Na4MgAl2GeO8 [Pc] by HSE06 hybrid DFT => calculated E_g 5.1 eV
Ag2CdSiS4 [Pc] by HSE06 hybrid DFT => calculated E_g 2.6 eV; vs measured: Ag2CdSiS4 (Pmn21): band gap 2.56 eV (powder, diffuse reflectance)